Calculated properties

r2SCAN predicts that ZrTiSiGe (Pm) (-0.8% uniaxial strain along [010]) has an electronic density of states near the Fermi level (within about 0.4 eV) of 0.370 states/eV per atom.
LDA predicts that O6RuSnSr2 (P4/mmm) has an a of 5.649 angstrom, a unit-cell edge length c of 3.866 angstrom, a volumetric mass density of 6.609 g/cm^3 and a nearest-neighbor distance averaged over all atoms of 2.119 angstrom.
GW (G0W0@LDA) gives ordered Sn<sub>0.5</sub>Si<sub>0.5</sub>O<sub>2</sub> (Cmmm) (-3% (100) biaxial strain) a theoretical smallest valence-to-conduction band gap at the same k-point of 4.877 eV.
In the lab, MgO2 (Pa-3) shows an optical gap of 4.41 eV (nanostructure, UV-Vis absorption). HSE06@PBE gives MgO2 (R-3m) a theoretical VBM–CBM gap of 4.57 eV.
GW (G0W0@PBE) predicts that CdHgZn2S4 (P3m1) has a theoretical smallest valence-to-conduction band gap at the same k-point of 1.230 eV.
MACE-MPA-0 (machine-learned potential) gives Mg2ZrO4 (Imma) (+2% uniaxial strain along [010]) an atomic volume of 12.3 Å3/atom.
HSE06@PBE gives the lead mercury sulfide PbHgS<sub>2</sub> (P3m1) a theoretical smallest valence-to-conduction band gap at the same k-point of 1.738 eV.
In the lab, unstrained CuInSe2 (chalcopyrite, I-42d) shows a band gap of 1.01 eV (300 K). PBEsol predicts that copper indium diselenide (R3m) (uniaxial strain ε = +2% along [11-20]) has a theoretical VBM–CBM gap of 0.00 eV.
LDA predicts that Ni4B3 (C2/c) has a minimum first-shell coordination distance d<sub>min</sub> of Ni of 2.019 angstrom and a distance from Ni to its farthest first-shell neighbor of 2.224 angstrom.
PBE predicts that ordered Ge<sub>0.25</sub>Si<sub>0.75</sub> (C2) (-1.5% (001) biaxial strain) has a strain energy E<sub>s</sub> of 5.042 meV atom⁻¹ and a half-trace of the in-plane stress tensor (compression negative) of -2.392 GPa.
PET-MAD-S 1.6 (machine-learned potential) predicts that the vanadium chromium hydride VCrH (Cm) (+4.5% (001) biaxial strain) has an atomic volume of 9.3 Å3/atom.
PBE predicts that ordered Zr<sub>0.25</sub>Hf<sub>0.25</sub>Ti<sub>0.5</sub>O<sub>2</sub> (P-1) (+1% (001) biaxial strain) has a harmonic mean of the directional hole effective masses of 3.394 m_0, a strain energy E<sub>s</sub> of 2.154 meV atom⁻¹ and a half-trace of the in-plane stress tensor (compression negative) of 3.180 GPa.
LDA predicts that GeSi2 (C2/m) (+1.5% uniaxial strain along [100]) has a harmonic mean of the directional hole effective masses of 0.201 m_0.
As measured, Au (Fm-3m) has a shear modulus of 27 GPa (approximate value) and a Young's modulus of 74.5 GPa (polycrystal, cast). PBEsol gives dhcp gold an electronic density of states near the Fermi level (within about 0.2 eV) of 0.295 states/eV per atom, a mean magnitude of the group velocity on the Fermi surface of 12.90 10⁵ m/s, a modulus of rigidity (Hill average) of 26.74 GPa, an E<sub>VRH</sub> of 76.31 GPa, an elastic modulus C<sub>11</sub> of 222.9 GPa and an elastic modulus C<sub>12</sub> of 167.3 GPa.
PBEsol gives ordered Ba<sub>0.5</sub>Sr<sub>0.5</sub>RuO<sub>3</sub> (Fm-3m) a net magnetic moment μ of 0.30 μB/atom.
MACE-MPA-0 (machine-learned potential) gives MnFe<sub>2</sub>Ni<sub>9</sub> intermetallic (Cmmm) a lowest optical-branch frequency at the BZ center (negative for an imaginary mode) of 114.2 cm^-1.
PBE gives the lead magnesium bromide Pb<sub>2</sub>MgBr<sub>6</sub> (P-3m1) (remark: doubtful) a harmonic mean of the directional hole effective masses of 1.672 m_0.
PBEsol gives the zirconium tin carbide ZrSn<sub>3</sub>C<sub>4</sub> (Pm) (under 3 GPa pressure) a theoretical VBM–CBM gap of 0.00 eV.
PET-MAD-S 1.6+D3(BJ) (machine-learned potential) gives the zirconium platinum sulfide ZrPtS<sub>4</sub> (P2/m) (uniaxial strain ε = +1.5% along [010]) a strain energy E<sub>s</sub> of 2.157 meV atom⁻¹ and a longitudinal stress in uniaxial tension (+) or compression (−) of 2.218 GPa.
r2SCAN gives GeSi (Fm-3m) an atomic volume of 17.6 Å3/atom.
PBE predicts that the calcium tin fluoride CaSnF<sub>6</sub> (R-3) has an atomic volume of 18.5 Å3/atom.
MACE-MPA-0 (machine-learned potential) predicts that MoN (P63/mmc) (+0.8% uniaxial strain along [0001]) has a strain energy E<sub>s</sub> of 1.444 meV atom⁻¹ and a longitudinal stress in uniaxial tension (+) or compression (−) of 5.792 GPa.
SevenNet-l3i5 (machine-learned potential) predicts that the zirconium rhenium boride ZrReB<sub>4</sub> (P-6m2) has a ΔH<sub>f</sub> of -0.34 eV atom⁻¹.
PBE predicts that TiAu<sub>2</sub> intermetallic (I4/mmm) (+0.8% (001) biaxial strain) has an electronic density of states near the Fermi level (within about 0.2 eV) of 0.570 states/eV per atom, a mean magnitude of the group velocity on the Fermi surface of 2.154 10⁵ m/s, a spin polarisation in the vicinity of the Fermi level of 40.02 % and a maximum atom-resolved spin moment of 0.255 μB.